{"formula": "PtAl2", "sg": "I4/mmm, No. 139", "case": "substitutional palladium on the platinum site (PdPt), under +1% of biaxial strain in the (001) plane, 1 in 8", "xc": "PET-OMat-S (machine-learned potential)", "ΔE_sub [eV]": 0.80}
{"formula": "CoNi2Si6", "sg": "C2/m, No. 12", "case": "neutral cobalt vacancy (VCo), 36-atom cell", "xc": "WC", "DOS near EF (about ±0.4 eV) [states/eV per atom]": 0.260}
{"formula": "YInScAlN4", "sg": "Cm", "case": "(010) surface, 7.0 Å film", "xc": "SevenNet-0 (machine-learned potential)", "surface formation energy [J/m2]": 0.99}
{"formula": "SiSe2", "case": "2D sheet", "xc": "hybrid DFT (HSE06)", "conduction band minimum below the vacuum level [eV]": 2.94}
{"formula": "NaBiO2", "sg": "C2/c, No. 15", "case": "(0 0 1) surface, 9.6 Å film", "xc": "DFT-PBE", "surface formation energy [J/m2]": 0.32}
{"formula": "KNa2AuO", "sg": "P4/mmm", "xc": "MACE-MPA-0 (machine-learned potential)", "mean atomic volume [Å3/atom]": 23.4}
{"formula": "CuSe", "case": "(110)-oriented film, about 8 Å thick, with Te for the outermost Se", "xc": "DFT (r2SCAN)", "work function φ [eV]": 5.26}
{"formula": "CoNi3Si8", "sg": "Pmmm, No. 47", "xc": "DFT-PBEsol", "DOS near EF (about ±0.4 eV) [states/eV per atom]": 0.177}
{"formula": "MgZnSiS4", "sg": "Imma, No. 74", "xc": "DFT (r2SCAN)", "hole conductivity effective mass (directional harmonic mean) [m₀]": 1.091, "ω_max(Γ) of the simulation cell [1/cm]": 432.3}
{"formula": "InGaAl4N6", "sg": "Cm, No. 8", "case": "neutral nitrogen vacancy (VN) (site 5 of 6), 36-atom cell", "xc": "r2SCAN+rVV10", "total spin moment per cell [Bohr magnetons]": 1, "largest atomic spin magnetic moment [Bohr magnetons]": 0.084}
{"formula": "fcc Al", "case": "(1 1 1) surface, 21.0 Å film", "xc": "DFT-PBE", "nearest-neighbor distance averaged over all atoms [Å]": 2.858, "film thickness (nucleus to nucleus) [Å]": 18.81, "minimum nearest-neighbour distance [Å]": 2.858}
{"formula": "KAlF4", "sg": "I-4m2, No. 119", "case": "(1 0 0) surface, 18.3 Å film", "xc": "DFT-PBE", "calculated bandgap [eV]": 6.10}
{"formula": "Cs4LiFeBr8", "sg": "P4/mmm, No. 123", "case": "neutral bromine vacancy (VBr) (next to 1 Li), 28-atom cell, from the pure elements", "xc": "WC", "remark": "doubtful: it includes the strain energy of another functional's geometry", "ΔEf [eV]": 0.45}
{"formula": "w-BN", "case": "(11-20) surface, 7.6 Å film", "xc": "DFT (r2SCAN)", "calculated bandgap [eV]": 4.55, "observed": "bulk BN (hexagonal, P63/mmc): band gap 5.9 eV"}
{"formula": "ordered Ta0.5Nb0.5P", "sg": "Cm, No. 8", "case": "substitutional silicon on the phosphorus site (SiP) (site 7 of 8), 12.5% Si", "xc": "DFT-PBE", "remark": "doubtful", "DOS near EF (about ±0.4 eV) [states/eV per atom]": 0.333}
{"formula": "ordered Rb0.5K0.5Cl", "sg": "P4/mmm, No. 123", "xc": "DFT (LDA)", "formation energy [eV atom⁻¹]": -2.12}
{"formula": "ordered In0.8Al0.2P0.6Sb0.4", "sg": "Cm, No. 8", "case": "(0 1 0) surface, 4.3 Å film", "xc": "DFT-PBEsol", "surface formation energy [J/m2]": 0.48}
{"formula": "ordered InSe0.5S0.5", "sg": "P3m1, No. 156", "case": "2D sheet, 1 layer", "xc": "r2SCAN+D3(BJ)", "remark": "doubtful: it includes the strain energy of another functional's geometry", "formation energy [eV atom⁻¹]": -0.66}
{"formula": "columbite TiO2", "xc": "r2SCAN+rVV10", "calculated widest band gap in the vicinity of the Fermi level [eV]": 3.013, "calculated energy of the lowest unoccupied state relative to the highest occupied state [eV]": 3.013, "observed": "TiO2 (Pbcn): band gap 3.18 eV (powder, nanostructure, valence-loss EELS and UV-VIS diffuse reflectance)"}
{"formula": "Mg2Ag5", "sg": "C2/m", "case": "(001) surface, 13.2 Å film", "xc": "DFT-PBE", "work function φ [eV]": 4.06}
{"formula": "TiMoS4", "sg": "Cm, No. 8", "case": "2D sheet, 1 layer", "xc": "r2SCAN+rVV10", "remark": "doubtful: it includes the strain energy of another functional's geometry", "formation energy [eV atom⁻¹]": -1.08}
{"formula": "ordered SnS0.75Se1.25", "sg": "Pm, No. 6", "case": "2D sheet, 1 layer", "xc": "rev-vdW-DF2", "remark": "doubtful", "effective mass of electrons [m₀]": 0.35}
{"formula": "ordered MgS0.5Te0.5", "sg": "P3m1, No. 156", "xc": "hybrid DFT (HSE06)", "calculated bandgap [eV]": 2.46}
{"formula": "Li2ZrTeO6", "sg": "R3, No. 146", "case": "substitutional magnesium on the lithium site (MgLi) (site 1 of 2), 1 in 8", "xc": "DFT (r2SCAN)", "lattice parameter a [Å]": 5.185, "unit-cell parameter c [Å]": 14.01, "mean distance between the dopant and its 3 nearest neighbours [Å]": 2.027, "change in cell volume per atom [%]": 1.767}
{"formula": "ordered GaP0.2As0.4Sb0.4", "sg": "R3m, No. 160", "case": "(11-20) surface, 6.2 Å film", "xc": "DFT (r2SCAN)", "ionization potential (IP) [eV]": 5.15}
{"formula": "Hf2PtCu", "case": "(110) film, about 9 Å thick, with Mn for the outermost Cu", "xc": "DFT-PBE", "work function φ [eV]": 3.94}
{"formula": "Se", "sg": "Pm-3m, No. 221", "xc": "DFT-PBEsol", "bulk modulus [GPa]": 81, "observed": "Se (P3121): bulk modulus 8.3 GPa (298 K)"}
{"formula": "NbWS3Se", "sg": "Cm", "xc": "DFT (LDA)", "calculated bandgap [eV]": 0.00}
{"formula": "ordered PtS0.25Se1.5Te0.25", "sg": "P3m1, No. 156", "xc": "PBE+D3(BJ)", "DOS near EF (about ±0.4 eV) [states/eV per atom]": 0.279}
{"formula": "ordered Ta0.5Nb0.5N", "sg": "Cmc2_1, No. 36", "case": "(1 1 0) surface, 12.3 Å film", "xc": "DFT-PBEsol", "surface formation energy [J/m2]": 3.23}
{"formula": "PdPtTe2", "sg": "C2/m, No. 12", "xc": "PET-OMAD-S (machine-learned potential)", "bulk modulus [GPa]": 73}
{"formula": "Sr2HfRuO6", "sg": "I4/m, No. 87", "case": "substitutional nitrogen on the oxygen site (NO) (6-fold site), 16.7% N", "xc": "TPSS", "DOS near EF (about ±0.4 eV) [states/eV per atom]": 0.269, "spin polarization P close to the Fermi level [%]": 14.64, "total spin moment per cell [Bohr magnetons]": 2.453, "largest atomic spin magnetic moment [Bohr magnetons]": 1.380}